{"compound": "SrInBi", "space_group": "P3m1, trigonal", "method": "PET-OMat-S (machine-learned potential)", "bulk elastic modulus [GPa]": 24}
{"compound": "CaMgSi2P4", "space_group": "I-4, tetragonal", "method": "r2SCAN", "me* [mₑ]": 0.40}
{"compound": "D022 VNi3", "space_group": "I4/mmm, tetragonal", "system": "(001) biaxial strain, ε = +0.75%", "method": "r2SCAN", "average volume per atom [Å³ per atom]": 10.9, "experiment": "unstrained VNi3 (I4/mmm): volume = 11.14 Å³/atom (diffraction)"}
{"compound": "InAlP2", "space_group": "P-4m2, tetragonal", "system": "(001) biaxial strain, ε = +3%", "method": "AM05", "ΔE vs. the undeformed cell [meV/atom]": 12.75, "average in-plane stress (tensile positive) [GPa]": 2.937}
{"compound": "Ca6SeTe2S3", "space_group": "C2", "method": "AM05", "remark": "doubtful: it includes the strain energy of another functional's geometry", "formation energy per atom [eV/atom]": -1.88}
{"compound": "LiLa2CuO2S2", "space_group": "P-4m2, tetragonal", "method": "HSE06", "calculated lowest direct bandgap [eV]": 3.364}
{"compound": "SrCu2", "space_group": "P6/mmm", "system": "on the lattice of SrZn2", "method": "PBEsol", "remark": "without LO-TO splitting", "highest optical phonon frequency at Γ [cm-1]": 124}
{"compound": "InOF (indium oxyfluoride)", "space_group": "P2_1/c, monoclinic", "method": "r2SCAN", "frequency of the lowest Γ-point optical mode (negative values denote imaginary frequencies) [cm-1]": 67.20, "mean electronic dielectric constant ε∞": 3.514, "static refractive index n(0) averaged over directions": 1.875}
{"compound": "SrMgRh2Ge2", "space_group": "P-3m1, trigonal", "method": "AM05", "near-Fermi-level density of states (DOS, window half-width ≈ 0.2 eV) [states/eV per atom]": 0.541}
{"compound": "BaSrMgAs2", "space_group": "Cmc2_1, orthorhombic", "method": "PET-OMAD-S (machine-learned potential)", "average volume per atom [Å³ per atom]": 29.8}
{"compound": "SrGa2O4 (strontium gallate)", "space_group": "Pnma, orthorhombic", "method": "HSE06", "frequency of the lowest Γ-point optical mode (negative values denote imaginary frequencies) [cm-1]": 85.10}
{"compound": "CsRbNa2TiTe4", "space_group": "P2, monoclinic", "method": "r²SCAN+D3(BJ)-ATM", "formation energy per atom [eV/atom]": -1.11}
{"compound": "InScAl2Sb4", "space_group": "I-4", "method": "PET-OMat-S (machine-learned potential)", "bulk elastic modulus [GPa]": 43}
{"compound": "Ba2ZnCuP2", "space_group": "P-6m2, hexagonal", "method": "r²SCAN+rVV10", "total magnetic moment per atom [Bohr magnetons per atom]": 0.07}
{"compound": "Ti5AlMo3Ni3", "space_group": "Cmm2, orthorhombic", "method": "HISS", "near-Fermi-level density of states (DOS, window half-width ≈ 0.4 eV) [states/eV per atom]": 0.564}
{"compound": "YAgO2", "space_group": "C2/m", "method": "PBEsol", "remark": "doubtful: it relaxed to a cell whose proportions differ from the given one's by over 8%", "frequency of the lowest Γ-point optical mode (negative values denote imaginary frequencies) [cm-1]": 90.91, "mean electronic dielectric constant ε∞": 5.142, "static refractive index n(0) averaged over directions": 2.268}
{"compound": "Sc2InSe", "space_group": "R3m, rhombohedral", "method": "HSE06", "formation energy per atom [eV/atom]": -1.07}
{"compound": "NaSnP", "space_group": "R3m, rhombohedral", "method": "LDA", "hole conductivity effective mass (directional harmonic mean) [mₑ]": 0.447}
{"compound": "Y2ZnGeO6", "space_group": "R-3", "method": "PBEsol", "remark": "without LO-TO splitting", "highest optical phonon frequency at Γ [cm-1]": 691}
{"compound": "Cd6HgSe3Te4", "space_group": "R3m, rhombohedral", "method": "MACE-MPA-0 (machine-learned potential)", "average volume per atom [Å³ per atom]": 34.0}
{"compound": "CsNaIn2O2", "space_group": "Cm", "method": "PBEsol", "remark": "without LO-TO splitting", "highest optical phonon frequency at Γ [cm-1]": 394}
{"compound": "TiRh7", "space_group": "Fm-3m, cubic", "method": "PBEsol+SOC", "near-Fermi-level density of states (DOS, window half-width ≈ 0.2 eV) [states/eV per atom]": 0.894}
{"compound": "rock-salt barium oxide", "system": "+1% equibiaxial strain in (001), other strain components zero", "method": "PET-OMat-S (machine-learned potential)", "ΔE vs. the undeformed cell [meV/atom]": 2.024, "average in-plane stress (tensile positive) [GPa]": 1.409}
{"compound": "Ra3CaO4", "space_group": "Cmmm, orthorhombic", "method": "r²SCAN+D4", "average volume per atom [Å³ per atom]": 20.9}